According to r2SCAN-L, the Te_Sb defect (site 3 of 3) in Ga3PSb2 (Pmm2) (1-in-8 replacement) (remark: doubtful: it includes the strain energy of another functional's geometry) has a substitution energy of 0.2 eV. At the LDA level, a neutral Te interstitial in CdZnSeTe (I212121) (32-atom cell, from the pure elements) (remark: doubtful: it includes the strain energy of another functional's geometry) shows a defect formation enthalpy ΔHf of 1.3 eV. At the r2SCAN level, MgPt2Al(1 0 0) surface (I4/mmm) (8.2-Å-thick slab) shows a mean nearest-neighbour distance of 2.616 Å, an extent of the slab's atomic coordinates along the surface normal of 6.715 Å and a shortest interatomic distance of 2.559 Å. According to r2SCAN, the (100) surface of La3As2S (Immm) (8.5 Å film) has a surface formation energy of 1.2 J/m^2. Measurements on CaWO4 (I41/a) find a formation enthalpy of -392.5 kcal/mol (298 K). At the HSE06 level, scheelite-type calcium tungstate shows a formation energy per atom of -2.7 eV atom⁻¹. At the vdW-DF2 level, the neutral V_Ba defect (site 1 of 2) in Ba3Ti2MnO9 (P-3m1) (45 atoms per supercell) (remark: doubtful) shows a net μ_spin per cell of 7.001 μB. According to PET-OMat-S (machine-learned potential), the neutral V_Rh defect (11-fold site) in YRh4Ga2Al (R-3m) (32-atom host supercell, chemical potentials taken from the elemental phases) has a defect formation enthalpy ΔHf of 1.0 eV. At the r2SCAN level, Ti2Co7 (Fmmm) (remark: doubtful; without LO-TO splitting) shows an ω_max(Γ) of 388 cm-1. According to PBEsol, ScAlGe (I4/mmm) has a density of electronic states g(E) within roughly 0.2 eV on either side of the Fermi level of 0.405 states/eV per atom. According to HSE06, CrGaSe3 (Cmc21) has a magnetic moment of 0.6 Bohr magnetons per atom. At the r2SCAN level, the Pt_Pd defect in CaPdRuGe2 (I-4m2) (1-in-5 replacement) shows a substitution energy of -0.4 eV. According to r2SCAN, Ba2Nb2O7(1 1 0) surface (C2/m) (18.6-Å-thick slab) has an ionization energy of 6.4 eV. Measurements on Al (Fm-3m) find a volume of 16.41 Å³/atom (diffraction). At the r2SCAN+D3(BJ)-ATM level, hexagonal close-packed aluminum shows a V/N of 16 Å³/atom. According to r2SCAN+D3(BJ), the neutral Al_i defect in Ga6Al2NP7 (Cm) (48-atom host supercell, chemical potentials taken from the elemental phases) has a defect formation enthalpy ΔHf of 4.0 eV. According to PBEsol, La3IrAu(1 0 0) surface (Cmcm) (8.3-Å-thick slab) has a work function of 2.9 eV. According to MACE-MPA-0 (machine-learned potential), Au4Ag3Sn2(1 0 0) surface (C2/m) (13.1-Å-thick slab) has a surface formation energy of 0.6 J/m^2.